RPBE gives Cs2Hg6S7 [P42nm] a lattice constant a of 14.718 Å and a lattice constant c of 4.352 Å. As measured, it has a = 13.958, c = 4.159 Å (tetragonal).

DFT (r2SCAN) predicts that rock-salt nickel monoxide has a bulk modulus of 218 GPa. In experiments on NiO (Fm-3m), the bulk modulus is 205 GPa (bunsenite, single crystal, 298 K, adiabatic).

DFT (r2SCAN) predicts that ytterbium hexaboride [Pm$\bar{3}$m] has a volume of 9.9 Å³/atom.

LC-ωPBE predicts that Tl$_{4}$PbTe$_{3}$ [I4/mcm] (geometry optimized at the r²SCAN+rVV10 level) has a calculated least direct gap of 3.76 eV. In the lab, it shows a band gap of 0.19 eV (tetragonal, single crystal, ellipsometry / UV-vis diffuse reflectance).

HSEsol gives CaMg$_{2}$Bi$_{2}$ [P$\bar{3}$m1] a calculated band gap of 1.11 eV.

r2SCAN0 predicts that rock-salt europium monosulfide has an elastic constant C33 of 130 GPa, an elastic constant C44 of 28.8 GPa and an elastic constant C66 of 28.8 GPa. Experimentally, it has a C44 of 27.3 GPa (cubic, 77 K).

PBE+D3 gives α-quartz-type gallium orthoarsenate [P3$_{1}$21] a lattice constant a of 5.003 Å and a lattice constant c of 11.533 Å. Measurements on GaAsO4 (P3121) find a = 4.993, c = 11.366 Å (293 K, diffraction).

BLYP gives CeSn3 [Pm-3m] a formation energy of -0.36 eV/atom. Measurements on it find a formation enthalpy of -234 kJ/mol (give or take 0.021, by direct calorimetry).

vdW-DF3-opt2 predicts that omeiite (OsAs$_{2}$) has a volume of 17.2 Å³/atom. Experiment gives it a volume of 16.66 Å³/atom (298 K, diffraction).

DFT (LDA) predicts that Lu$_{5}$Ge$_{3}$ [P6$_{3}$/mcm] has a lattice constant a of 8.092 Å and a lattice constant c of 6.028 Å. Measurements on Lu5Ge3 (P63/mcm) find a = 8.24, c = 6.17 Å (hexagonal).

DFT (LDA) predicts that LiSn2As2 [R-3m] has a formation energy of -0.26 eV/atom.

vdW-DF3-opt2 gives rutile TiO2 [P42/mnm] a bulk modulus of 222 GPa. Experiment gives it a bulk modulus of 217.1 GPa (rutile).

r2SCANh predicts that lithium trihydrogen selenite [Pc] (geometry optimized with r2SCAN) has a calculated least direct gap of 5.72 eV. As measured, it has an optical gap of 4.9 eV (single crystal, 298 K, approximate value, optical absorption edge).

revTPSS predicts that rhombohedral titanium(III) fluoride [R$\bar{3}$c] has a spin moment of Ti of 0.72 μB.

hybrid DFT (HSE06) predicts that bismuthinite (Bi2S3) [Pnma] has a volume of 26.1 Å³/atom. In experiments on Bi2S3 (Pnma), the volume is 25.11 Å³/atom (diffraction).

DFT (r2SCAN) predicts that CuSe$_{3}$Br [Pmna] has an isotropic shear modulus of 10.6 GPa, an isotropic Young's modulus of 27.1 GPa, an isotropic Poisson's ratio of 0.284, an elastic constant C11 of 77.5 GPa, an elastic constant C12 of 12.0 GPa and an elastic constant C13 of 20.0 GPa.

r2SCAN+D4 gives LuMnO3 [P63cm] a formation energy of -3.08 eV/atom.

r2SCANh predicts that orthorhombic perovskite scandium orthoaluminate has an elastic constant C33 of 424 GPa, an elastic constant C44 of 130 GPa and an elastic constant C66 of 173 GPa.

r2SCANh gives BaHgSe$_{2}$ [Pmc2$_{1}$] a formation energy of -1.41 eV/atom.

PET-OMat (a learned potential that was trained on PBE), at its own relaxed structure and not DFT's predicts that α-VIr [Cmmm] has a volume of 13.8 Å³/atom. As measured, it has a volume of 13.67 Å³/atom (diffraction).

vdW-DF-cx gives Bi2Ga4O9 [Pbam] a bulk modulus of 94 GPa. Measurements on it find a bulk modulus of 102 GPa (synchrotron powder XRD in diamond anvil cell).

optB86b-vdW predicts that BiCu$_{3}$S$_{3}$ [P2$_{1}$2$_{1}$2$_{1}$] has a volume of 18.6 Å³/atom. When it is measured, the volume is 19.26 Å³/atom (diffraction).

G0W0@r2SCAN, plus r2SCAN's shift by spin-orbit coupling gives Li$_{2}$Mo$_{2}$O$_{5}$(SeO$_{3}$)$_{2}$ [Pmn2$_{1}$] (geometry optimized with r2SCAN) a calculated least direct gap of 4.68 eV.

vdW-DF2 gives AlB2-type magnesium diboride [P6/mmm] a bulk modulus of 141 GPa. Experimentally, it has a bulk modulus of 151 GPa.